RbVBr3 (space group P63/mmc) by DFT (LDA) → total magnetic moment per atom 0.59 μ_B/atom
rock-salt tin monophosphide by DFT (LDA) → average DOS within approximately ±0.2 eV of the Fermi level 0.306 states/eV per atom, avg. Fermi velocity v_F 14.42 10⁵ m/s
TiZrC2 (space group P4/mmm), fixed TiTaC2 cell by DFT-PBE → average DOS within approximately ±0.2 eV of the Fermi level 0.153 states/eV per atom, avg. Fermi velocity v_F 4.925 10⁵ m/s
CdSnO2 (space group P4mm) by DFT-PBE (remark: doubtful: it includes the strain energy of another functional's geometry) → E_form -0.91 eV/atom
rutile zinc(II) fluoride, uniaxially strained by +3% along [001] by PET-OMat-S (machine-learned potential) → atomic volume 12.3 Å³/atom [experimental value: unstrained ZnF2 (P42/mnm): volume 11.56 Å³/atom (diffraction)]
RuCoSn2 (space group P21), +1% biaxial strain in (010), no Poisson relaxation by DFT-PBE → computed VBM–CBM gap 0.00 eV
TiZrTaNbS8 (space group P2/m), fixed HfZrTaNbS8 cell by PBE+D3(BJ) → mean nearest-neighbour distance 2.470 Å, mean bond length between the Ti site and its 6 nearest neighbours 2.453 Å
Pt3NiTe4 (space group R3m), -3.6% uniaxial strain along [11-20] by rev-vdW-DF2 → ⟨ε_⊥⟩ 1.464 %
ZrV2N3 (space group C2/m) by MACE-MPA-0 (machine-learned potential) → lowest zone-center optical phonon frequency (negative if imaginary) -53.60 cm⁻¹
WHfV2O8 (space group Cmmm), FM spin arrangement by DFT (LDA) → total magnetic moment per atom 0.28 μ_B/atom
ZrIr4Ag (space group F-43m) by SevenNet-l3i5 (machine-learned potential) (remark: without LO-TO splitting) → highest-frequency Γ mode without LO–TO splitting 203 cm⁻¹
HfSnSe4, ultrathin sheet, isotropic in-plane strain of +0.5% by DFT-PBE → work function Φ 5.83 eV
Ti8BiO7 (space group Cmmm), +2.4% biaxial strain in the (001) plane by DFT-PBE → average DOS within approximately ±0.4 eV of the Fermi level 0.577 states/eV per atom, spin polarization around the Fermi energy 12.28 %, maximum spin magnetic moment on a single atom 0.227 Bohr magnetons, mean in-plane stress (negative in compression) 6.528 GPa
Hf2Ta3CrC6 (space group Cm) by RPBE (remark: doubtful: it includes the strain energy of another functional's geometry) → E_form -0.60 eV/atom
RhO2 (space group Fm-3m) by DFT (LDA) → E_form -0.84 eV/atom [experimental value: RhO2 (P42/mnm): formation enthalpy -0.8462 eV/atom (powder, 298.15 K, solid-state EMF cell)]
elemental barium (space group P63/mmc) by CHGNet 0.3.0 (machine-learned potential) → lowest zone-center optical phonon frequency (negative if imaginary) 21.78 cm⁻¹